First-principles data

Compound	Symmetry	System	Theory	Result	experimental value
RbNbBr₂Cl₄	#2	element: Rb	PBEsol, harmonic	lowest optical phonon at Γ (negative if imaginary) by PBEsol 30 cm⁻¹; highest phonon at Γ without the LO shift by PBEsol 338 cm⁻¹; lowest phonon among the waves that double the cell (negative if imaginary) by PBEsol 9 cm⁻¹; most imaginary phonon (negative, or 0 if there is none) by PBEsol 0 cm⁻¹; top of the phonon spectrum by PBEsol 372 cm⁻¹; mean phonon frequency by PBEsol 133 cm⁻¹	-
NiH	Fm-3m	element: H	PBEsol, harmonic	lowest optical phonon at Γ (negative if imaginary) by PBEsol 603 cm⁻¹; highest phonon at Γ without the LO shift by PBEsol 603 cm⁻¹; lowest phonon among the waves that double the cell (negative if imaginary) by PBEsol 148 cm⁻¹; most imaginary phonon (negative, or 0 if there is none) by PBEsol 0 cm⁻¹; top of the phonon spectrum by PBEsol 969 cm⁻¹; mean phonon frequency by PBEsol 464 cm⁻¹	-
ScMgCu4	F-43m	-	PBEsol, harmonic	lowest optical phonon at Γ (negative if imaginary) by PBEsol 117 cm⁻¹; highest phonon at Γ without the LO shift by PBEsol 309 cm⁻¹; lowest phonon among the waves that double the cell (negative if imaginary) by PBEsol 85 cm⁻¹; most imaginary phonon (negative, or 0 if there is none) by PBEsol 0 cm⁻¹; top of the phonon spectrum by PBEsol 309 cm⁻¹; mean phonon frequency by PBEsol 177 cm⁻¹	-
Li₂UF₅	#65	-	PBEsol, harmonic	lowest optical phonon at Γ (negative if imaginary) by PBEsol 99 cm⁻¹; highest phonon at Γ without the LO shift by PBEsol 491 cm⁻¹; lowest phonon among the waves that double the cell (negative if imaginary) by PBEsol -40 cm⁻¹; most imaginary phonon (negative, or 0 if there is none) by PBEsol -40 cm⁻¹; top of the phonon spectrum by PBEsol 559 cm⁻¹	-
AcC₆	#191	-	PBEsol, harmonic	lowest optical phonon at Γ (negative if imaginary) by PBEsol 108 cm⁻¹; highest phonon at Γ without the LO shift by PBEsol 1512 cm⁻¹; lowest phonon among the waves that double the cell (negative if imaginary) by PBEsol 52 cm⁻¹; most imaginary phonon (negative, or 0 if there is none) by PBEsol 0 cm⁻¹; top of the phonon spectrum by PBEsol 1535 cm⁻¹; mean phonon frequency by PBEsol 748 cm⁻¹	-
Ir₂BeGa	#225	-	PBEsol, harmonic	lowest optical phonon at Γ (negative if imaginary) by PBEsol 155 cm⁻¹; highest phonon at Γ without the LO shift by PBEsol 355 cm⁻¹; lowest phonon among the waves that double the cell (negative if imaginary) by PBEsol 95 cm⁻¹; most imaginary phonon (negative, or 0 if there is none) by PBEsol 0 cm⁻¹; top of the phonon spectrum by PBEsol 399 cm⁻¹; mean phonon frequency by PBEsol 210 cm⁻¹	-
KGaAl	#129	-	PBEsol, harmonic	lowest optical phonon at Γ (negative if imaginary) by PBEsol 74 cm⁻¹; highest phonon at Γ without the LO shift by PBEsol 231 cm⁻¹; lowest phonon among the waves that double the cell (negative if imaginary) by PBEsol 26 cm⁻¹; most imaginary phonon (negative, or 0 if there is none) by PBEsol 0 cm⁻¹; top of the phonon spectrum by PBEsol 244 cm⁻¹; mean phonon frequency by PBEsol 138 cm⁻¹	-
HfIrGe	#62	element: Ge	PBEsol, harmonic	lowest optical phonon at Γ (negative if imaginary) by PBEsol 71 cm⁻¹; highest phonon at Γ without the LO shift by PBEsol 270 cm⁻¹; lowest phonon among the waves that double the cell (negative if imaginary) by PBEsol 51 cm⁻¹; most imaginary phonon (negative, or 0 if there is none) by PBEsol 0 cm⁻¹; top of the phonon spectrum by PBEsol 272 cm⁻¹; mean phonon frequency by PBEsol 149 cm⁻¹	-
BaPtP	#187	-	PBEsol, harmonic	lowest optical phonon at Γ (negative if imaginary) by PBEsol 87 cm⁻¹; highest phonon at Γ without the LO shift by PBEsol 296 cm⁻¹; lowest phonon among the waves that double the cell (negative if imaginary) by PBEsol 57 cm⁻¹; most imaginary phonon (negative, or 0 if there is none) by PBEsol 0 cm⁻¹; top of the phonon spectrum by PBEsol 326 cm⁻¹; mean phonon frequency by PBEsol 134 cm⁻¹	-
KTaMo₂O₉	#8	-	PBEsol, harmonic	lowest optical phonon at Γ (negative if imaginary) by PBEsol 48 cm⁻¹; highest phonon at Γ without the LO shift by PBEsol 945 cm⁻¹; lowest phonon among the waves that double the cell (negative if imaginary) by PBEsol -40 cm⁻¹; most imaginary phonon (negative, or 0 if there is none) by PBEsol -40 cm⁻¹; top of the phonon spectrum by PBEsol 985 cm⁻¹	-
ilmenite-type NiMnO₃	#148	-	PBEsol, harmonic	lowest optical phonon at Γ (negative if imaginary) by PBEsol 197 cm⁻¹; highest phonon at Γ without the LO shift by PBEsol 638 cm⁻¹; lowest phonon among the waves that double the cell (negative if imaginary) by PBEsol 139 cm⁻¹; most imaginary phonon (negative, or 0 if there is none) by PBEsol 0 cm⁻¹; top of the phonon spectrum by PBEsol 647 cm⁻¹; mean phonon frequency by PBEsol 401 cm⁻¹	-
cesium silver bismuth chloride (Cs₂AgBiCl₆)	#164	-	PBEsol, harmonic	lowest optical phonon at Γ (negative if imaginary) by PBEsol 22 cm⁻¹; highest phonon at Γ without the LO shift by PBEsol 249 cm⁻¹; lowest phonon among the waves that double the cell (negative if imaginary) by PBEsol -7 cm⁻¹; top of the phonon spectrum by PBEsol 249 cm⁻¹	Cs2AgBiCl6 (Fm-3m): highest zone-centre phonon 280 cm⁻¹ (single crystal, Raman spectroscopy at 532 nm)
antiperovskite Sc3InN	Pm-3m	element: Sc	PBEsol, harmonic	lowest optical phonon at Γ (negative if imaginary) by PBEsol 153 cm⁻¹; highest phonon at Γ without the LO shift by PBEsol 488 cm⁻¹; lowest phonon among the waves that double the cell (negative if imaginary) by PBEsol 111 cm⁻¹; most imaginary phonon (negative, or 0 if there is none) by PBEsol 0 cm⁻¹; top of the phonon spectrum by PBEsol 494 cm⁻¹; mean phonon frequency by PBEsol 250 cm⁻¹	-
Pd5AlP	P4/mmm	-	PBEsol, harmonic	lowest optical phonon at Γ (negative if imaginary) by PBEsol 89 cm⁻¹; highest phonon at Γ without the LO shift by PBEsol 354 cm⁻¹; lowest phonon among the waves that double the cell (negative if imaginary) by PBEsol 25 cm⁻¹; most imaginary phonon (negative, or 0 if there is none) by PBEsol 0 cm⁻¹; top of the phonon spectrum by PBEsol 358 cm⁻¹; mean phonon frequency by PBEsol 183 cm⁻¹	-
Cs2TlIrBr6	Fm-3m	element: Cs	PBEsol, harmonic	lowest optical phonon at Γ (negative if imaginary) by PBEsol 12 cm⁻¹; highest phonon at Γ without the LO shift by PBEsol 212 cm⁻¹; lowest phonon among the waves that double the cell (negative if imaginary) by PBEsol 13 cm⁻¹; most imaginary phonon (negative, or 0 if there is none) by PBEsol 0 cm⁻¹; top of the phonon spectrum by PBEsol 226 cm⁻¹; mean phonon frequency by PBEsol 85 cm⁻¹	-
Ta₆BeSn₂	#189	element: Sn	PBEsol, harmonic	lowest optical phonon at Γ (negative if imaginary) by PBEsol 87 cm⁻¹; highest phonon at Γ without the LO shift by PBEsol 644 cm⁻¹; lowest phonon among the waves that double the cell (negative if imaginary) by PBEsol 47 cm⁻¹; most imaginary phonon (negative, or 0 if there is none) by PBEsol 0 cm⁻¹; top of the phonon spectrum by PBEsol 664 cm⁻¹; mean phonon frequency by PBEsol 187 cm⁻¹	-